Calculations on GeZrO4 (P21/m) with r2SCAN meta-GGA (remark: doubtful: it includes the strain energy of another functional's geometry) yield an E_form of -2.7 eV/atom. With SevenNet-l3i5 (machine-learned potential), we obtain for Ni1 O4 Rh2 (Fd-3m) (remark: not the ground state; without LO-TO splitting) a highest phonon wavenumber at q = 0 (without LO–TO splitting) of 603 cm⁻¹. With rigid-ion Morse (force field), we obtain for ordered Ba0.5Ca0.5TiO3 (Pm) (remark: doubtful) a V/N of 12 A^3/atom. With r2SCAN meta-GGA, we obtain for Ge3 Ti3 V2 (P63/mcm) (-0.8% uniaxial strain parallel to [0001]) a near-Fermi-level density of states (DOS, window half-width ≈ 0.4 eV) of 0.666 states/eV per atom, an energy relative to the unstrained structure of 1.101 meV atom⁻¹ and an axial stress under uniaxial loading (tensile positive) of -2.792 GPa. With r2SCAN meta-GGA, we obtain for ordered Hf0.25Zr0.75Se2 (Amm2) a mh* (harmonic average over directions) of 0.316 mₑ. Calculations on ottemannite Sn2S3 (Pnma) (+1% biaxial strain parallel to (010)) with rVV10 (remark: doubtful) yield a me* of 0.81 mₑ. Calculations on rocksalt ZrC (Fm-3m) with PET-OMAD-S (machine-learned potential) yield a longitudinal acoustic velocity (polycrystalline average) of 7.880 km/s, a transverse wave speed cT in a polycrystalline solid of 4.588 km/s and a Debye temperature derived from elastic moduli of 649.2 K. Measurements on it find a longitudinal speed of sound of 8.24 km/s (298 K) and a Debye temperature of 617 K (NaCl type, 298 K, diffraction, X-ray Debye-Waller factors). With GGA-PBE, we obtain for cubic CsO4Cl (+2.4% biaxial strain parallel to (001)) (remark: doubtful) a lowest zone-center optical phonon frequency (negative if imaginary) of -39.61 cm⁻¹. With GLLB-SC, we obtain for B1 SrS a me* of 0.46 mₑ. Calculations on zincblende Si0.5Ge0.5 with r2SCAN meta-GGA yield a longitudinal acoustic velocity (polycrystalline average) of 6.592 km/s, a transverse wave speed cT in a polycrystalline solid of 4.047 km/s and a Debye temperature derived from elastic moduli of 479.8 K. With AM05, we obtain for Ga1 N6 Sc4 Y1 (Cm) (remark: doubtful: the gap is so narrow that the bands may be inverted) a me* of 0.21 mₑ. With revPBE, we obtain for body-centered cubic K a near-Fermi-level density of states (DOS, window half-width ≈ 0.2 eV) of 0.718 states/eV per atom and a ⟨vF⟩ of 8.491 10⁵ m/s. Calculations on rhombohedral BaTiO3 with HSE06 hybrid DFT yield a computed minimum direct band gap of 4.164 eV. As measured, BaTiO3 (P4mm) has a smallest direct gap of 3.05 eV (298 K, optical absorption). Calculations on rock-salt CsBr (Fm-3m) (-4.5% biaxial strain in the (001) plane, other dimensions held) with r2SCAN meta-GGA (remark: without LO-TO splitting) yield a highest phonon wavenumber at q = 0 (without LO–TO splitting) of 103 cm⁻¹. Experiment gives unstrained CsBr (Pm-3m) a highest zone-centre phonon of 76.39 cm⁻¹ (measured phonon dispersion). With GGA-PBEsol, we obtain for Zn2Al2O5 (P63/mmc) (at 8 GPa) a lattice parameter a of 3.045 Å, a c-axis length of 22.04 Å, a mass per unit volume of 4.969 g/cm3, a nearest-neighbor distance averaged over all atoms of 1.889 Å, a shortest bond length from O to its first coordination sphere of 1.758 Å and a d_max from O to its first coordination shell of 1.978 Å. With GGA-PBE, we obtain for ordered Zn0.25Cd0.75Se0.5Te0.5 (P3m1) (remark: doubtful: the gap is so narrow that the bands may be crossed or inverted) a computed minimum direct band gap of 0.042 eV. With GGA-PBE, we obtain for ordered HfSn0.5Si0.5O4 (I-4m2) (+2% biaxial strain parallel to (001)) a computed bandgap energy of 3.3 eV. With GGA-PBEsol, we obtain for N3 Nb2 Ti1 (P-3m1) a lattice parameter a of 3.034 Å, a c-axis length of 7.602 Å, a mass per unit volume of 7.555 g/cm3 and a nearest-neighbor distance averaged over all atoms of 2.149 Å. With SevenNet-l3i5+D3(BJ) (machine-learned potential), we obtain for ordered In0.25Al0.75As (Cm) (-1% uniaxial strain parallel to [001]) a V/N of 24 A^3/atom. With revPBE, we obtain for a sheet of GeBiSbTe4 (+1% biaxial strain in its plane) (remark: doubtful) a CBM depth below vacuum of 5.0 eV. Calculations on delafossite PdCoO2 (R-3m) (+2% biaxial strain in the (0001) plane) with DFT-LDA yield a lattice parameter a of 2.843 Å, a c-axis length of 17.30 Å, a mass per unit volume of 8.123 g/cm3, a nearest-neighbor distance averaged over all atoms of 1.902 Å, a shortest bond length from Co to its first coordination sphere of 1.882 Å and a d_max from Co to its first coordination shell of 1.882 Å. Measurements on unstrained PdCoO2 (delafossite 3R, R-3m) find a = 2.831, c = 17.746 Å (hexagonal setting, powder X-ray diffraction). With PW91, we obtain for defect chalcopyrite ZnGa2S4 (I-4) a computed minimum direct band gap of 2.307 eV. Calculations on C1 Hf2 N1 (P4/mmm) (pressurized to 8 GPa) with r2SCAN meta-GGA yield a computed bandgap energy of 0.0 eV. Calculations on ordered BaTe0.25Se0.75 (Pm-3m) with GGA-PBEsol yield a bulk modulus of 37 GPa. With r²SCAN+D4, we obtain for ordered InP0.5As0.5 (P-4m2) (remark: without LO-TO splitting) a highest phonon wavenumber at q = 0 (without LO–TO splitting) of 302 cm⁻¹. Calculations on ZnNi2O4 (Fd-3m) with CHGNet 0.3.0 (machine-learned potential) yield a V/N of 10 A^3/atom. Calculations on F1 Hg2 N1 (R3m) with DFT-LDA yield a near-Fermi-level density of states (DOS, window half-width ≈ 0.2 eV) of 0.269 states/eV per atom and a ⟨vF⟩ of 3.330 10⁵ m/s. Calculations on C15 LaNi2 (Fd-3m) (+1.5% biaxial strain parallel to (111)) with r2SCAN meta-GGA (remark: without LO-TO splitting) yield a highest phonon wavenumber at q = 0 (without LO–TO splitting) of 210 cm⁻¹. Calculations on ordered Ti0.5Zr0.5SSe (P3m1) with r2SCAN meta-GGA (remark: doubtful: the gap is so narrow that the bands may be crossed or inverted) yield a computed minimum direct band gap of 0.380 eV. Calculations on ordered Cd0.5Hg0.5Se (P-4m2) (-1% biaxial strain parallel to (001)) with PET-OMAD-S (machine-learned potential) yield a V/N of 28 A^3/atom. Calculations on Cd1 Cl1 P1 Sn1 (P3m1) with PET-OMat-S (machine-learned potential) (remark: doubtful: it includes the strain energy of another functional's geometry) yield an E_form of -0.2 eV/atom. With GGA-PBEsol, we obtain for Rh2 Ti1 W1 (P4/mmm) (+0.8% biaxial strain parallel to (001)) a strain perpendicular to the (001) plane of -0.756 %.